We ran HSE06 hybrid DFT on Ga4PAsSb2 in Pmm2, #25 (under uniaxial strain of +0.75% in the [010] direction) (remark: without LO-TO splitting) and found that its highest optical phonon frequency at Γ is 330 1/cm.
When Tl2SeI4 in I4/mmm, #139 is calculated with optB88-vdW, the elastic stiffness coefficient c13 is 7.12 GPa, the elastic stiffness coefficient c33 is 21.40 GPa, the elastic stiffness coefficient c44 is 5.65 GPa, the ν_H is 0.293, the longitudinal wave velocity of the polycrystalline aggregate is 2.032 km s⁻¹ and the transverse wave speed c_T in a polycrystalline solid is 1.100 km s⁻¹.
We ran HISS+SOC on CdInAlTe4 in I-4, #82 and found that its lowest Γ-point phonon frequency excluding acoustic modes (imaginary reported as negative) is 52.18 1/cm.
We ran DFT-LDA on MgGeAs2 in I-42d and found that its calculated E_gap is 0.73 eV.
We ran PET-OMat-S (machine-learned potential) on cadmium telluride (CdTe) and found that its cell volume per atom is 36.4 Å³/atom. When it is measured, the volume is 34.01 Å³/atom (diffraction).
When Y2LuGaO in P4/mmm, #123 (pressurized to 15 GPa) is calculated with r2SCAN meta-GGA, the cell volume per atom is 17.7 Å³/atom.
We ran DFT (PBEsol) on VFe3 in Pm-3m, #221 (under uniaxial strain of +0.5% in the [111] direction) (remark: doubtful) and found that its cell volume per atom is 10.8 Å³/atom.
We ran DFT (PBEsol) on In2Ga2N3Sb in R3m, #160 and found that its lowest Γ-point phonon frequency excluding acoustic modes (imaginary reported as negative) is 36.88 1/cm.
When Sn2SiS2Se4 in P3m1, #156 (pressurized to 3 GPa) is calculated with rVV10, the cell volume per atom is 22.6 Å³/atom.
When Ga2AlB2P5 in Cm is calculated with MACE-MPA-0 (machine-learned potential) (remark: without LO-TO splitting), the highest optical phonon frequency at Γ is 506 1/cm.
When TiSn3S5Se3 in P3m1, #156 is calculated with DFT (PBEsol) (remark: doubtful: the gap is so narrow that the bands may be inverted), the electron band mass is 0.50 mₑ.
We ran r2SCAN meta-GGA on V2In in I4/mmm (-3% biaxial strain in the (001) plane) and found that its cell volume per atom is 15.4 Å³/atom.
We ran MS-B86bl on ScCo3Al4 in Im-3m, #229 (remark: doubtful: the cell and its end members may not have kept one structure) and found that its alloy formation enthalpy from the Pm-3m parent compounds ScAl and CoAl is 397.8 meV/atom.
When GaAl2Sb3 in Pmn2_1, #31 is calculated with vdW-DF3-opt2 (remark: doubtful: it includes the strain energy of another functional's geometry), the formation energy per atom is -0.16 eV/atom.
We ran DFT (PBEsol) on Zn6S2Te3Se in P1, #1 (remark: without LO-TO splitting) and found that its highest optical phonon frequency at Γ is 304 1/cm.
When GaIn6N2As5 in R3m, #160 is calculated with r2SCAN meta-GGA, the cell volume per atom is 23.7 Å³/atom.
When TaTiMo2P4 in Pmm2, #25 is calculated with mBEEF, the formation energy per atom is -0.79 eV/atom.
When CaMnF6 in R-3m (on the lattice of SrMnF6) is calculated with HSE06 hybrid DFT, the mean nearest-neighbour distance is 1.919 Å and the Ca-site bond length averaged over the 12 nearest neighbours is 2.714 Å.
We ran HSE06 hybrid DFT on W2P3 in P-6m2 (remark: doubtful: it includes the strain energy of another functional's geometry) and found that its formation energy per atom is -0.42 eV/atom.
When Ta2NbC2Si in I4mm, #107 is calculated with PET-MAD-S 1.6 (machine-learned potential), the lowest Γ-point phonon frequency excluding acoustic modes (imaginary reported as negative) is 81.96 1/cm.
We ran HSE06 hybrid DFT on PbRuTeO6 in P312, #149 (pressurized to 5 GPa) (remark: without LO-TO splitting) and found that its highest optical phonon frequency at Γ is 699 1/cm.
When Zr2TaB6 in P6/mmm is calculated with DFT (PBEsol), the elastic stiffness coefficient c33 is 442.2 GPa, the elastic stiffness coefficient c44 is 258.8 GPa, the ν_H is 0.171, the longitudinal wave velocity of the polycrystalline aggregate is 8.421 km s⁻¹, the transverse wave speed c_T in a polycrystalline solid is 5.307 km s⁻¹ and the θ_D from the mean sound velocity is 815.9 K.
We ran HSE03 on La6Al2O in Fm-3m and found that its cell volume per atom is 29.2 Å³/atom.
We ran r2SCAN meta-GGA on Ru3IrGa4 in Im-3m, #229 and found that its mean density of states in a window of roughly ±0.4 eV centred on E_F is 0.658 states/eV per atom.